Computed values

1. KUF6 in R-3, (11-20) surface, 3.8 Å film: HISS net magnetization 0.12 μB/atom
2. Zn2In3MnS8 in R-3m: BLYP net magnetization 0.29 μB/atom
3. Ir$_4$Co$_8$NiPt in C2, no. 5: GGA-PBEsol (remark: doubtful: it relaxed to a cell whose proportions differ from the given one's by over 8%) net magnetization 0.74 μB/atom
4. Cr$_2$Fe(001) surface in Fmmm, no. 69, 11.9-Å-thick slab: r2SCAN meta-GGA (remark: doubtful: the cells may be in different spin or electronic states, so their differences needn't come from the stated change) net magnetization 0.75 μB/atom
5. CoPt2 in Cmcm, (001) surface, 5.7 Å film: r2SCAN meta-GGA net magnetization 0.97 μB/atom
6. rock salt plutonium monobismuthide(110) surface, 8.9-Å-thick slab: BEEF-vdW (remark: not the ground state) net magnetization 2.61 μB/atom
7. Co$_4$Ni$_5$(100) surface in I4/mmm, no. 139, 14.7-Å-thick slab: r2SCAN meta-GGA net magnetization 1.23 μB/atom
8. AmP in Fm-3m, (001) surface, 8.4 Å film: GGA-PBEsol net magnetization 3.00 μB/atom
9. CrPt$_5$, thin film exposing the (010) face, about 12 Å thick, with iridium in place of the outermost platinum: DFT-LDA net magnetization 0.23 μB/atom
10. Fe$_2$Nb$_2$O$_7$ in C2/m, no. 12: HSE06 hybrid DFT net magnetization 0.73 μB/atom
11. Na$_3$CrO$_4$ in I$\bar{4}$2m, no. 121: HSE06 hybrid DFT net magnetization 0.12 μB/atom
12. Fe3CoNi2Ge3 in Amm2: HSE12 net magnetization 1.09 μB/atom
13. TiMnFePt in F-43m: r2SCAN meta-GGA net magnetization 1.25 μB/atom
14. Fe8Ni2In3Ga in Pm: GGA-PBEsol net magnetization 1.30 μB/atom
15. MnNi$_5$(10$\bar{1}$0) surface in P$\bar{6}$2m, no. 189, 14.8-Å-thick slab: GGA-PBEsol net magnetization 1.03 μB/atom
16. Ti5NiGa4 in P4/mmm, (110) surface, 3.9 Å film: HSE06 hybrid DFT net magnetization 0.56 μB/atom
17. FePtCu in Imm2, no. 44: LDA (VWN) net magnetization 1.07 μB/atom
18. NdBr3 in Cmcm: rVV10+U net magnetization 0.75 μB/atom
19. Na$_2$Fe$_2$OSe$_2$(100) surface in I4/mmm, no. 139, 8.0-Å-thick slab: HSE06 hybrid DFT net magnetization 1.14 μB/atom
20. ordered CrGaSe$_{2.5}$S$_{0.5}$ in Cm, no. 8: HSE06 hybrid DFT net magnetization 0.60 μB/atom
21. CrFeSb$_4$(110) surface in P2/m, no. 10, 11.1-Å-thick slab: r²SCAN+rVV10 net magnetization 0.94 μB/atom
22. trigonal NiBaO2 in P3_121, no. 152: LDA+U net magnetization 0.50 μB/atom
23. Fe5Sn in P-3m1, (10-10) surface, 3.5 Å film: HISS net magnetization 2.68 μB/atom
24. PuRu in Pm-3m, (110) surface, 11.7 Å film: WC (remark: doubtful) net magnetization 2.17 μB/atom
25. RuCo$_2$Cu(100) surface in I$\bar{4}$m2, no. 119, 7.0-Å-thick slab: rev-vdW-DF2 net magnetization 1.18 μB/atom
26. Fe$_2$CuAl$_3$(110) surface in P4/mmm, no. 123, 4.1-Å-thick slab: HSE06 hybrid DFT net magnetization 0.92 μB/atom
27. Li3CoO in R-3m: r2SCAN meta-GGA net magnetization 0.40 μB/atom
28. Fe$_2$Co$_4$CGe$_2$, thin film exposing the (101) face, ~12 Å thick ({111} of the parent cubic lattice), outermost Co replaced by Rh: GGA-PBEsol net magnetization 0.39 μB/atom
29. Mn$_2$FeAs(110) surface in F$\bar{4}$3m, no. 216, 6.0-Å-thick slab: r2SCAN meta-GGA net magnetization 2.09 μB/atom
30. LaCoPO in P4/nmm: vdW-DF-C09 net magnetization 0.13 μB/atom [measured: saturation moment per atom = 0.07375 μB (layered RMXO-type oxide, powder, dc magnetization)]
31. Ni6Co4CuAl in Imm2: r2SCAN meta-GGA net magnetization 0.86 μB/atom
32. wolframite-type nickel molybdate(001) surface in P2/c, no. 13, 9.7-Å-thick slab: GGA-PBEsol (remark: not the ground state) net magnetization 0.33 μB/atom